Computed values

TiPtSi2 (010) (#26), 13.3 Å film; optB86b-vdW; mean density of states in a window of roughly ±0.2 eV centred on E_F 0.516 states/eV per atom
Sr2HfSnO6 (I4/m), Al substituting for Sn, 1 in 4; DFT-r2SCAN; calculated widest band gap in the vicinity of the Fermi level 5.059 eV; calculated energy separation between the highest filled and lowest empty states 0.000 eV
GeSi9 (I-4m2), neutral Ge-on-Si antisite (site 4 of 5), 50-atom cell, Ge-rich; DFT-PBE (remark: doubtful: it includes the strain energy of another functional's geometry); defect formation energy 0.1 eV
CuO (101) (#131), 7.7 Å film; DFT-r2SCAN; workfunction 5.5 eV [measured: CuO (tenorite, C2/c): work function 5.3 eV]
VSSe (P3m1), sheet, 2 layers; PBE+D3(BJ); average nearest-neighbor distance 2.384 angstrom; thickness t measured between outermost atomic centres 8.891 angstrom; average layer-to-layer distance 5.822 angstrom
In6P3Sb2As (010) (#8), 6.5 Å film; SevenNet-0 (machine-learned potential); γ_surf 0.3 J/m^2
TiCoNiAl (110) (#99), 6.3 Å film; DFT-PBE; workfunction 4.4 eV
In4Sb3As (P-43m); DFT-r2SCAN; mixing energy relative to InAs and InSb in the F-43m structure 17.28 meV atom⁻¹
SiSe2 (#72), neutral Se vacancy defect, 36-atom cell, Si-rich; PBE+D3(BJ); defect formation energy 1.5 eV
ordered InSb0.25P0.75 (#215); PBE0; calculated widest band gap in the vicinity of the Fermi level 1.289 eV; calculated energy separation between the highest filled and lowest empty states 1.289 eV
ordered Mg0.5Zn0.5O (#156); HSE06@PBE; calculated widest band gap in the vicinity of the Fermi level 3.435 eV; calculated energy separation between the highest filled and lowest empty states 3.435 eV [measured: Mg0.5Zn0.5O (alloy, P63mc): band gap 4.5 eV (film)]
HfTa2NbC4 (#2); DFT-PBEsol; mean density of states in a window of roughly ±0.4 eV centred on E_F 0.304 states/eV per atom